{"formula": "chromium iron germanide Cr2FeGe", "sg": "Ama2", "xc": "r2SCAN", "nearest neighbours (Cr–Cr) [Å]": 2.30, "nearest neighbours (Cr–Fe) [Å]": 2.39, "nearest neighbours (Fe–Ge) [Å]": 2.57}
{"formula": "InHf2(PO4)3", "sg": "R-3c", "xc": "r2SCAN", "energy above hull [meV/atom]": 0.0, "cohesive energy [eV/atom]": 6.14, "density [g/cm³]": 4.75, "formation energy with spin-orbit coupling [eV/atom]": -2.835}
{"formula": "silver niobium oxide AgNb3O8", "sg": "Ibam", "xc": "HSE06", "calculated least direct gap [eV]": 3.04, "calculated band gap with spin-orbit coupling [eV]": 3.00}
{"formula": "C7NClF4", "sg": "Pca21", "experiment": "volume = 14.17 Å³/atom (180 K, diffraction)", "xc": "r²SCAN+rVV10", "volume [Å³ per atom]": 13}
{"formula": "YHfPt2", "sg": "P21/m", "xc": "r2SCAN", "energy of formation [eV per atom]": -1.2}
{"formula": "potassium dysprosium thulium selenide K3Dy2TmSe6", "sg": "C2/m", "xc": "r²SCAN+rVV10 shifted to the HSE06 gap", "refractive index at 589 nm (perpendicular to the ab plane)": 2.30, "refractive index at 589 nm (along a)": 2.47, "refractive index at 589 nm (along b)": 2.47}
{"formula": "CsRaSiO3(OH)", "sg": "P21", "xc": "r²SCAN+SOC", "r2SCAN gap with the coupling [eV]": 4.30}
{"formula": "rubidium lithium titanium bromide Rb2LiTiBr6", "sg": "C2/m", "xc": "r²SCAN+U+rVV10", "net moment [μB per atom]": 0.1}
{"formula": "yttrium scandium telluride YSc2Te4", "sg": "Cmcm", "xc": "r²SCAN+rVV10", "field gradient Vzz (Y) [×10²¹ V/m²]": 7.05, "field gradient's asymmetry (Y)": 0.82, "field gradient Vzz (Sc) [×10²¹ V/m²]": -0.46, "field gradient's asymmetry (Sc)": 0.39, "quadrupole coupling size (Sc) [MHz]": 2.43, "highest NQR line (Sc) [MHz]": 0.512}
{"formula": "Tb(SO4)(OH)", "sg": "P21/c", "xc": "r2SCAN", "nearest neighbours (H–O) [Å]": 0.97, "nearest neighbours (S–O) [Å]": 1.46, "nearest neighbours (Tb–O) [Å]": 2.26}
{"formula": "Sr2Cu2Al intermetallic", "sg": "C2/c", "xc": "r2SCAN", "width of hyperbolic range [eV]": 0.00, "mean interband ε2 from 800 to 2500 nm": 37}
{"formula": "LaYCu4", "sg": "Immm", "xc": "r2SCAN", "energy of formation [eV per atom]": -0.2}
{"formula": "rubidium gold protactinium telluride Rb2Au2PaTe4", "sg": "C2/m", "xc": "r²SCAN+rVV10", "mean electron mass [electron masses]": 20.00}
{"formula": "Fe4Pt5Ag intermetallic", "sg": "P4/mmm", "xc": "r²SCAN+SOC", "magnetic anisotropy constant [MJ/m³]": 6.51, "magnetic anisotropy energy [meV per magnetic atom]": 1.5, "magnetic anisotropy field [T]": 14, "magnetic hardness parameter": 2.43, "bound on the energy product [kJ/m³]": 275, "spin magnetisation [T]": 1.18}
{"formula": "Hf2GeSi", "sg": "P21/m", "xc": "HSE06", "calculated band gap [eV]": 0.0}
{"formula": "Hf3Rh2PdAl3", "sg": "P-62m", "xc": "r2SCAN", "nearest neighbours (Pd–Al) [Å]": 2.54, "nearest neighbours (Rh–Al) [Å]": 2.70, "nearest neighbours (Hf–Rh) [Å]": 2.77}
{"formula": "C14H14MnN10", "sg": "P21/c", "xc": "r²SCAN+rVV10", "field gradient Vzz (Mn) [×10²¹ V/m²]": 1.36, "field gradient's asymmetry (Mn)": 0.60, "quadrupole coupling size (Mn) [MHz]": 10.9, "highest NQR line (Mn) [MHz]": 3.07}
{"formula": "C14 Laves phase YbMg2", "xc": "r2SCAN", "shear modulus [GPa]": 23.3, "Young's modulus [GPa]": 57.0, "Poisson ratio": 0.22, "density [g/cm³]": 4.57, "hydrostatic bulk modulus [GPa]": 34.2, "universal anisotropy index": 0.10}
{"formula": "IrSb3S6", "sg": "P21/m", "xc": "r²SCAN+rVV10", "nearest neighbours (Ir–S) [Å]": 2.36, "nearest neighbours (Sb–S) [Å]": 2.46}
{"formula": "protactinium plutonium oxide Pa3PuO8", "sg": "Pm-3m", "xc": "r²SCAN+U", "net moment [μB per atom]": 0.6}
{"formula": "lithium hexachloroiridate(IV)", "sg": "R-3", "xc": "r²SCAN+rVV10", "volume [Å³ per atom]": 20}
{"formula": "Al2SeS2", "sg": "C2/m", "xc": "HSE06", "calculated band gap [eV]": 2.9}
{"formula": "YZr3Zn8 intermetallic", "sg": "P3m1", "xc": "r2SCAN", "nearest neighbours (Zn–Zn) [Å]": 2.58, "nearest neighbours (Zr–Zn) [Å]": 2.98, "nearest neighbours (Y–Zn) [Å]": 3.09}
{"formula": "La2SbN", "sg": "P4/nmm", "xc": "r²SCAN+rVV10", "electrons per atom (filled shells, Sb 5p)": 3.9, "band centre from the Fermi level (filled shells, Sb 5p) [eV]": -1.47, "electrons per atom (filled shells, N 2p)": 3.9, "band centre from the Fermi level (filled shells, N 2p) [eV]": -2.38}